Computed values

compound  symmetry  method  cell volume per atom [Å3/atom]  expt.
MgZn4S5  R3m  GGA-PBE  20.7  -
LaB₂O₄Cl  No. 2  r²SCAN  13.5  volume 13.53 Å³/atom (diffraction)
rocksalt scandium(III) nitride  -  GGA-PBE  11.5  volume 10.94 Å³/atom (diffraction)
GaAl₂PAs₂  No. 156  PET-MAD-S 1.6 (machine-learned potential)  22.0  -
GaAlAsSb  No. 156  MACE-MPA-0+D3(BJ) (machine-learned potential)  25.5  -
HfTaNb₂N₄  No. 156  PET-MAD-S 1.6 (machine-learned potential)  10.8  -
In₉Ga₃Se₉TeS₂  No. 157  MACE-MPA-0+D3(BJ) (machine-learned potential)  28.6  -
TaNbTiVO8  Cm  LDA  12.3  -
L12 Pd3Au  Pm-3m  r²SCAN  15.6  -
ZnSiN₂ (zinc silicon nitride)  No. 156  SevenNet-l3i5 (machine-learned potential)  10.8  -
ZrNiGe₂  No. 31  GGA-PBEsol  15.8  -
InGa₂AlO₆  No. 146  GGA-PBEsol  10.2  -
ordered Sn₀.₅Si₀.₅  No. 119  PET-OMAD-S (machine-learned potential)  26.6  -
CsSi (cesium monosilicide)  No. 63  GGA-PBEsol  36.4  CsSi (P-43n): volume 38.53 Å³/atom (293 K, diffraction)
ilmenite-type zinc metasilicate  -  GGA-PBEsol  9.0  ZnSiO3 (C2/c): volume 11.05 Å³/atom (diffraction)
ordered W₀.₅Mo₀.₅  No. 25  EAM (force field)  15.9  -